Simulation summary

PET-MAD-S 1.6+D3(BJ) (machine-learned potential) run on Mg3CdSe2S2 (Pm, no. 6), SL with (m, n) = (2, 2) finished: formation energy per atom = -1.4 eV atom⁻¹
PBEsol run on anatase TiO2 finished: G_VRH = 57.89 GPa, VRH Young's modulus = 157.8 GPa, C11 = 356.6 GPa, C12 = 155.9 GPa, C13 = 149.8 GPa, C33 = 194.5 GPa; vs measured: TiO2 (phase not stated): shear modulus 111 GPa, Young's modulus 283 GPa (298 K, isotropic average from single-crystal elastic constants)
LDA run on Ga2SeS, 2D form, bilayer, one layer rotated by 180°, S directly above Ga finished: interlayer binding energy E_b of the two sheets = 0.140 J/m²
LDA run on PtSSe, 2D form, bilayer, 0° twist, Se atop Se (remark: doubtful) finished: ionization potential = 5.6 eV
GFN1-xTB (tight binding) run on WSeS (P-6m2, no. 187), SL with (m, n) = (2, 2) finished: volume = 18 Å^3/atom
PBEsol run on NbTaV2O8 (P-4m2, no. 115), SL with (m, n) = (2, 2) finished: density of electronic states g(E) within roughly 0.4 eV on either side of the Fermi level = 0.499 states/eV per atom, spin polarization ratio near the Fermi energy = 88.23 %, highest spin magnetic moment among all atomic sites = 1.763 Bohr magnetons
PBE+D3(BJ) run on CdI2, sheet, two layers, parallel, I over a deeper I finished: length of lattice vector a = 4.239 Å, average nearest-neighbor distance = 2.999 Å, z_max − z_min of the atomic positions = 10.33 Å, interlayer separation d (center to center) = 6.857 Å
PBEsol run on SnCs2GeI4Br2 (Pmmm, no. 47), SL with (m, n) = (1, 1) finished: conduction-band effective mass = 0.23 m_0
LDA run on BiSbSe3, 2D form, bilayer, one layer rotated by 180°, Se directly above Bi (remark: doubtful) finished: conduction band minimum below the vacuum level = 5.4 eV
PBE run on Nb2TiTaC2 (P3m1, no. 156), SL with (m, n) = (1, 1) finished: density of electronic states g(E) within roughly 0.4 eV on either side of the Fermi level = 0.600 states/eV per atom
r2SCAN run on Pt (remark: doubtful) finished: density of electronic states g(E) within roughly 0.4 eV on either side of the Fermi level = 1.466 states/eV per atom
PET-OMat-S (machine-learned potential) run on Al4Cu2NiCo (P4/mmm, no. 123), SL with (m, n) = (1, 1) finished: G_VRH = 59.44 GPa, VRH Young's modulus = 155.9 GPa, C11 = 175.7 GPa, C12 = 121.5 GPa, C13 = 121.0 GPa, C33 = 161.6 GPa
GFN1-xTB (tight binding) run on Ga4InAlP6 (P3m1, no. 156), SL with (m, n) = (1, 1) finished: volume = 23 Å^3/atom
PW91 run on InAlCu2Ni2 (P3m1, no. 156), SL with (m, n) = (1, 1) finished: volume = 14 Å^3/atom
PBEsol run on AgAl (P4/nmm, no. 129) finished: length of lattice vector a = 3.434 Å, unit-cell parameter c = 5.505 Å, ρ = 6.897 g/cm3, average nearest-neighbor distance = 2.713 Å, avg. distance from Al to its 10 NNs = 2.781 Å
PET-OMAD-S (machine-learned potential) run on InGaAsP (P-4m2), 4 + 4 superlattice finished: volume = 24 Å^3/atom
PBE+D3(BJ) run on InGaS2, sheet, two layers, turned 180°, S over Ga finished: interlayer binding energy E_b of the two sheets = 0.283 J/m²
revPBE run on BaSrZnMoO6 (R-3m), 2 + 2 superlattice (remark: doubtful) finished: harmonic mean of the directional hole effective masses = 0.715 m_0
PBEsol run on Zn4S2TeSe (P-4m2, no. 115), SL with (m, n) = (2, 2) finished: formation energy per atom = -0.6 eV atom⁻¹
PET-OMAD-S (machine-learned potential) run on ReVHf (Imma, no. 74) finished: volume = 16 Å^3/atom
PBE run on TiTaCN (P3m1, no. 156) finished: formation energy per atom = -0.8 eV atom⁻¹
PBE run on 3C-AlN finished: volume = 11 Å^3/atom; vs measured: AlN (P63mc): volume 10.43 Å³/atom (diffraction)
revPBE run on L10 PtPd (P4/mmm, no. 123), SL with (m, n) = (1, 1) (remark: doubtful) finished: density of electronic states g(E) within roughly 0.4 eV on either side of the Fermi level = 1.606 states/eV per atom
SevenNet-l3i5 (machine-learned potential) run on In3PAs2 (Imm2, no. 44) finished: formation energy per atom = -0.2 eV atom⁻¹
PBE+D3(BJ) run on InSe, sheet, two layers, parallel, Se over Se finished: ionization potential = 5.7 eV
HSE06@PBE run on Mg3CdS4 (Cm, no. 8) finished: theoretical electronic band gap = 3.6 eV
PBEsol run on CeHfO4 (P4/nmm), 2 + 2 superlattice finished: harmonic mean of the directional hole effective masses = 0.884 m_0
Stillinger-Weber (force field) run on Zn2Hg2SeSTe2 (P3m1, no. 156), SL with (m, n) = (1, 1) finished: G_VRH = 21.81 GPa, VRH Young's modulus = 58.13 GPa, C11 = 85.56 GPa, C12 = 44.03 GPa, C13 = 41.46 GPa, C33 = 96.88 GPa
PBE+D3 run on SnZnSe2, sheet, two layers, turned 180°, Se over Se (remark: doubtful) finished: conduction band minimum below the vacuum level = 5.6 eV
PBEsol run on OsAsP (P2/m, no. 10), SL with (m, n) = (1, 1) (remark: doubtful) finished: average high-frequency dielectric constant = 19.08, static refractive index n(0) averaged over directions = 4.368
PBE+D3(BJ) run on InPN2, 2D form, bilayer, 0° twist, N atop N finished: density of electronic states g(E) within roughly 0.2 eV on either side of the Fermi level = 0.214 states/eV per atom, interlayer binding energy E_b of the two sheets = 0.389 J/m²
PET-OMat-S (machine-learned potential) run on VTaC2 (Imm2, no. 44) finished: volume = 10 Å^3/atom